We ran DFT-PBE on Ca3Ti2SnO9 (Pm) (in the Pb3Ti2SnO9 lattice) and found that its average electron effective mass is 1.05 mₑ.
We ran AM05 on Li2Sn5 (P4/mbm) and found that its mean atomic volume is 23 Å3/atom. Experiment gives it a volume of 23.56 Å³/atom (diffraction).
When BaMn4O9 (Pmmn) is calculated with DFT-r2SCAN, the largest on-site spin moment is 2.950 μB.
We ran rev-vdW-DF2 on B2 ScPt (Pm-3m) and found that its C44 is 58.49 GPa, its Poisson's ratio ν_H in the Hill approximation is 0.360, its isotropic aggregate V_P is 4.264 km s⁻¹, its shear sound speed (polycrystalline) is 1.993 km s⁻¹ and its Debye temperature Θ_D from the average sound velocity is 256.4 K. In the lab, it shows a Debye temperature of 227 K (CsCl type, calorimetric, extrapolated to 0 K).
When SnGe (F-43m) is calculated with GFN1-xTB (tight binding), the mean atomic volume is 28 Å3/atom.
When TaWS2Se2 (P3m1) (+2.4% biaxial strain in (0001), no Poisson relaxation) is calculated with DFT-PBE, the density of states within about 0.2 eV of the Fermi energy is 0.426 states/eV per atom.
We ran rigid-ion Morse (force field) on Mg4GeSiO8 (P3m1) (under uniaxial strain of -0.8% in the [0001] direction) and found that its E_strained − E_unstrained is 0.608 meV/atom and its applied uniaxial stress (σ > 0 for tension) is -2.193 GPa.
We ran AM05 on GaInO3 (R3c) and found that its mean atomic volume is 11 Å3/atom. In experiments on GaInO3 (P63/mmc), the volume is 11.42 Å³/atom (diffraction).
When Sr2ZrNbO6 (P4/mmm) is calculated with MACE-MPA-0 (machine-learned potential), the bulk modulus B is 159 GPa.
When Ta3Mn3Sb2 (Pmm2) ((010) in-plane biaxial strain of -1.2%) is calculated with DFT-PBE, the net magnetization is 0.7 μB per atom.
We ran DFT-PBEsol on tetragonal perovskite SrTaNO2 and found that its theoretical E_g^dir is 0.778 eV. As measured, it has a band gap of 2.1 eV.
When a 2D sheet of W2S3Se is calculated with GLLB-SC, the average electron effective mass is 0.35 mₑ.